Calculated properties

## trigonal ScCu2GaO4 (P-3m1)
SevenNet-l3i5+D3(BJ) (machine-learned potential) results
C44: 21.63 GPa

## Hf2ZrTiN4 (Cmmm)
DFT-PBEsol results
a-axis length: 6.290 Å
b-axis length: 8.898 Å
lattice constant c: 3.153 Å
ρ: 10.39 g cm⁻³
average nearest-neighbor distance: 2.202 Å

## CsCl-type IrGa (Pm-3m)
DFT (LDA) results
cell volume per atom: 13.5 Å³/atom
experiment: volume = 13.55 Å³/atom (diffraction)

## tetragonal In3GaTe4 (I422), +1% isotropic strain within the (001) plane
MACE-MPA-0 (machine-learned potential) results
cell volume per atom: 33.0 Å³/atom

## rhombohedral Ag2TaNbO6 (R3), +2.4% isotropic strain within the (11-20) plane
DFT-PBEsol results
cell volume per atom: 12.2 Å³/atom

## ReO3-type tungsten(VI) oxide, under biaxial strain of +1.5% in the (110) plane, other dimensions fixed
DFT-PBE results
calculated lowest direct bandgap: 1.602 eV
experiment: unstrained WO3 (P21/c): smallest direct gap = 3.5 eV (direct optical gap, photoelectrochemical)

## MoNi (P4/mmm)
DFT-r2SCAN results
heat of formation: 0.05 eV per atom

## rhombohedral Ga2TeSe (R3m), +1% isotropic strain within the (0001) plane
HSE06@PBE results
calculated VBM–CBM gap: 0.30 eV
experiment: GaTe0.5Se0.5 (alloy, monoclinic, C2/m): band gap = 1.8 eV (nanostructure, photoluminescence)

## Ge2N2O (Cmc21), +1.6% biaxial strain in the (001) plane
HSE06@PBE results
calculated lowest direct bandgap: 4.148 eV

## orthorhombic AuTe2I (Pmma), uniaxial [001] strain of +1%
PET-MAD-S 1.6 (machine-learned potential) results
cell volume per atom: 31.9 Å³/atom
experiment: unstrained AuTe2I (Pmma): volume = 30.24 Å³/atom (diffraction)

## Ga2NAs (Pm)
PBEsol+D3(BJ) results
DOS within ~0.4 eV of EF: 0.094 states/eV per atom

## monoclinic lithium carbonate (Li2CO3) (C2/m)
DFT-PBEsol results
average first-shell bond length around the Li site: 2.491 Å

## w-BN (P63mc), at 2 GPa
B3LYP results
calculated lowest direct bandgap: 10.42 eV
experiment: BN (hexagonal (h-BN), P63/mmc): smallest direct gap = 6.45 eV (film, doped, 300 K, photocurrent excitation spectroscopy)

## rhombohedral TiSn3S8 (R-3m)
DFT-PBEsol results
calculated VBM–CBM gap: 0.44 eV

## tetragonal CdTiCo6C2 (P4/mmm)
DFT-PBEsol results
Hill-averaged shear modulus GH: 110.5 GPa
Hill-averaged Young's modulus: 289.0 GPa
C11: 453.5 GPa
C12: 150.1 GPa
C13: 156.9 GPa
C33: 426.4 GPa

## hexagonal Ti3Si3N8 (P-6)
DFT-PBE results
Debye temperature derived from elastic moduli: 610.9 K